MoSeTe in P63mc, sheet, 3 layers by DFT-r2SCAN (remark: doubtful) -> ionization potential 5.7 eV
(001) lacunar spinel GaMo4S8 surface in F-43m, 4.9 Å film by DFT-PBE -> ionization potential 4.8 eV
(100) matlockite-type SrFBr surface, 10.4 Å film by DFT-r2SCAN -> mean distance to the nearest neighbour 2.678 Å, distance between the film's outermost nuclei 8.749 Å, shortest distance between two atoms 2.400 Å
Al2CO in Ima2 by DFT-PBE -> calculated band gap 0.0 eV
Pd in Fm-3m, (001) surface, 5.9 Å film by DFT-PBE -> density of states within about 0.2 eV of the Fermi level 2.361 states/eV per atom
PtSnS4 in Imma, neutral point defect Sn_{Pt}, 24-atom cell by DFT-PBEsol -> mean outward shift of the defect site's first shell of neighbours 0.182 Å, largest shift of a host atom 0.202 Å
In4CuMgS8 in F-43m by PET-MAD-S 1.6 (machine-learned potential) -> shear modulus (Hill average) 24.11 GPa, Young's modulus (Hill average) 65.10 GPa, highest zone-centre vibration of the computed cell 368.0 cm⁻¹, energy of mixing from CuIn2S4 and MgIn2S4 in the I41/amd structure 4.066 meV/atom, Poisson's ratio (Hill average) 0.350, longitudinal speed of sound in a polycrystal 4.884 km/s
ordered Sn0.5Ge0.25Si0.25 in P3m1, neutral point defect V_{Sn} (next to 4 Sn), 32-atom cell by RPBE -> density of states within about 0.4 eV of the Fermi level 0.254 states/eV per atom
NiClBr in R3m, 2D sheet, 1 layer by DFT-r2SCAN (remark: doubtful: it includes the strain energy of another functional's geometry) -> energy of formation -0.9 eV per atom
CaCdS2O8 in Amm2, (010) surface, 3.5 Å film by revPBE+D3 (remark: doubtful: it includes the strain energy of another functional's geometry) -> surface energy 0.6 J/m²
(100) R-Nb2O5 surface, 6.4 Å film by DFT-PBEsol -> electron affinity 4.0 eV [measured: Nb2O5 (phase not stated): electron affinity 4.25 eV (from conduction band minimum versus vacuum)]
Bi2Te3 in R-3m, 2D sheet, 2 layers by r²SCAN+D3(BJ) -> calculated band gap 0.8 eV [measured: Bi2Te3 (rhombohedral tetradymite, R-3m): band gap 0.14 eV (film, 10 layers, 300 K, ARPES)]
bulk Janus 3R-MoSSe, 2D sheet, 1 layer by rev-vdW-DF2 (remark: doubtful) -> ionization potential 5.5 eV
(010) AlGa3P2As2 surface in Cm, 9.9 Å film by HSE06@PBE -> calculated band gap 1.6 eV
(11-20) AlIn2P2As surface in P3m1, 4.2 Å film by DFT-PBE -> mean distance to the nearest neighbour 2.438 Å, distance between the film's outermost nuclei 2.967 Å, shortest distance between two atoms 2.308 Å
(100) SnFeMn2 surface in Ama2, 6.3 Å film by SevenNet-l3i5 (machine-learned potential) -> surface energy 1.1 J/m²